DFT results

We ran r2SCAN+rVV10 on Mg3Ga2Se6 [R3] and found that its atomic volume is 26.1 Å3/atom.
We ran r2SCANh on SrZn15Ge16As8P24 [P1] (no spin) and found that its atomic volume is 20.8 Å3/atom.
When cubic V₆MnSi [Pm3̄] is calculated with DFT (r2SCAN), the atomic volume is 12.8 Å3/atom.
When orthorhombic Y₃ThBi₄ [Cmmm] is calculated with r2SCAN+rVV10, the atomic volume is 31.9 Å3/atom.
We ran r2SCAN+rVV10 on AuSO4 [Pbca] and found that its atomic volume is 14.4 Å3/atom. Experimentally, it has a volume of 14.71 Å³/atom (diffraction).
We ran r2SCAN+rVV10 on trigonal IrTe₂ [P3̄m1] and found that its atomic volume is 24.4 Å3/atom. As measured, IrTe2 (C2) has a volume of 23.77 Å³/atom (100 K, diffraction).
We ran r2SCAN+rVV10 on hexagonal ScRuSi and found that its atomic volume is 15.2 Å3/atom.
When triclinic ScGa₇Al₈As₈P₈ [P1] is calculated with r2SCANh, the atomic volume is 21.8 Å3/atom.